## SnNb₂O₆ (space group P-3m1), at 4 GPa
PBEsol results
atomic volume: 11.0 A^3/atom
expt.: SnNb2O6 (C2/c) at ambient pressure: volume 12.87 Å³/atom (diffraction)

## BaCsI₃ (space group Pm-3m)
SevenNet-0+D3(BJ) (machine-learned potential) results
atomic volume: 57.4 A^3/atom

## Al₂YLuO₆ (space group Fm-3m)
revTPSS results
atomic volume: 9.9 A^3/atom

## hexagonal CdTe
PW91 results
atomic volume: 35.7 A^3/atom
expt.: CdTe (F-43m): volume 34.01 Å³/atom (diffraction)